crystal, theory, a-axis length [angstrom], c [angstrom], measured
infinite-layer LaNiO2, revPBE+D3, 3.941, 3.334, "a = 3.958, c = 3.363 Å (infinite-layer tetragonal, 300 K, powder XRD)"